Benchmark for SbOCl (P21/c)

Volume
- calculated, r2SCAN+rVV10: 21.8 Å³/atom
- calculated, DFT (r2SCAN): 22.99 Å³/atom
- measured: 22.66 Å³/atom (diffraction)

Density
- calculated, DFT (r2SCAN): 4.17 g/cm³
- calculated, r2SCAN+rVV10: 4.4 g/cm³
- measured: 4.31 g/cm³ (directly measured density)

Formation energy
- calculated, r2SCAN+rVV10: -1.339 eV/atom
- calculated, DFT (r2SCAN): -1.289 eV/atom
- measured: -374 kJ/mol, or -1.292 eV per atom (formation enthalpy)